Simulation summary

Calculations on the tungsten iron germanide WFe14Ge [Cmmm] with r²SCAN yield a nearest-neighbour spacing d(Fe–Fe) of 2.45 Å, a minimum iron–germanium bond distance d_min of 2.50 Å and a minimum tungsten–iron bond distance d_min of 2.50 Å.
Calculations on BaCr(AsO4)2 [C2/m] with HSE yield a calculated minimum direct energy gap of 2.42 eV.
With r²SCAN, we obtain for Hf2SnN MAX phase [P63/mmc] a main component V_zz of the EFG tensor at N of -0.20 ×10²¹ V/m², an EFG asymmetry (N) of 0.00, an unsigned quadrupole coupling constant (QCC) of N of 0.097 MHz and a highest N NQR frequency of 0.073 MHz.
Calculations on MoRh2Zn2 intermetallic [Cmmm] with r²SCAN yield a worst-axis resistivity scaling figure of merit ρ_0 × λ of 12.6 ×10⁻¹⁶ Ω m².
Calculations on the europium zinc antimonide EuZn2Sb2 [P-3m1] with r2SCAN+rVV10 yield a saturation magnetization of 0.63 T and a spin polarization at the Fermi level of 80 %. As measured, it has a saturation moment per atom of 1.44 μB (trigonal CaAl2Si2-type, single crystal, in a saturating field, 2 K, SQUID magnetometry).
Calculations on Mg2Zr2Ti intermetallic [I4/mmm] with r²SCAN yield a V/N of 22 Å³ per atom.
With r2SCAN with spin–orbit coupling, we obtain for rubidium magnesium phosphate (RbMgPO4) [Pna21] a band gap E_g including spin-orbit coupling (r2SCAN) of 5.22 eV.
With r2SCAN+rVV10, we obtain for BaPdSb2 [Cmcm] an E_f of -0.9 eV per atom.
With r²SCAN, we obtain for Y3Mg3Rh2Ir intermetallic [P-62m] a mean interband ε″ (800–2500 nm) of 41.
With r²SCAN, we obtain for the scandium ruthenium carbide Sc3RuC4 [C2/m] an ε_2 at 0.5 eV excluding the intraband (Drude) term of 9.9, an ε_2 at 0.75 eV excluding the intraband (Drude) term of 12, an ε_2 at 1 eV excluding the intraband (Drude) term of 11, an ε_2 at 1.25 eV excluding the intraband (Drude) term of 23, an ε_2 at 1.5 eV excluding the intraband (Drude) term of 20 and an ε_2 at 2 eV excluding the intraband (Drude) term of 15.
With r2SCAN+rVV10, we obtain for the francium mercury arsenide FrHgAs [P63/mmc] a Hg 5d PDOS per atom integrated over occupied states of 9.9, a centroid of the occupied Hg 5d PDOS (E_F = 0) of -7.41 eV, an As 4s PDOS per atom integrated over occupied states of 1.9, a centroid of the occupied As 4s PDOS (E_F = 0) of -10.46 eV, an As 4p PDOS per atom integrated over occupied states of 4.4 and a centroid of the occupied As 4p PDOS (E_F = 0) of -2.00 eV.
With HSE, we obtain for the calcium manganese oxide Ca4MnO5 [I4/m] a calculated minimum direct energy gap of 4.44 eV.